* ordered Sn0.5Si0.5C (No. 160): PBEsol+D3 bulk modulus B 167 GPa
* wurtzite InSb, +1.2% (11-20) biaxial strain: PET-OMAD-S+D3(BJ) (machine-learned potential) (remark: without LO-TO splitting) highest optical phonon frequency at Γ 179 cm^-1 [observed: unstrained InSb (zinc blende, F-43m): highest zone-centre phonon = 180 cm⁻¹ (Raman spectroscopy)]
* CuGa2La (No. 65), external pressure of 9 GPa: rev-vdW-DF2 cell volume per atom 18.8 Å³ per atom
* ordered Sn0.4375Ge0.125Si0.4375 (No. 156), external pressure of 4 GPa: DFT (PBEsol) density of states N(E) averaged over approximately EF ± 0.4 eV 0.170 states/eV per atom
* Ru2S2SeSn (No. 7): SevenNet-0+D3(BJ) (machine-learned potential) modulus of rigidity (Hill average) 25.53 GPa, aggregate Young's modulus Y (VRH) 71.02 GPa
* Al3As4B (No. 215): SevenNet-l3i5 (machine-learned potential) enthalpy of formation -0.27 eV atom⁻¹
* Hf2N3Ti (No. 12): DFT (PBEsol) density of states N(E) averaged over approximately EF ± 0.4 eV 0.339 states/eV per atom
* KLaSi4 (No. 47): SCAN density of states N(E) averaged over approximately EF ± 0.2 eV 0.305 states/eV per atom
* BrCu2N (No. 5): PBE+D3 calculated band-gap energy 0.00 eV
* Al5CuNi3Ru (No. 99), +3.6% [100]/[001] shear strain: DFT (r2SCAN) density of states N(E) averaged over approximately EF ± 0.2 eV 0.304 states/eV per atom, E_strained − E_unstrained 5.709 meV atom⁻¹, shearing stress (τ) 4.226 GPa
* S2Sn, sheet, in-plane εxx = εyy = +1.5%: PET-OMat-S (machine-learned potential) lowest Γ-point phonon frequency excluding acoustic modes (imaginary reported as negative) 185.2 cm^-1
* AgAu2N (No. 123): DFT (PBEsol) calculated band-gap energy 0.00 eV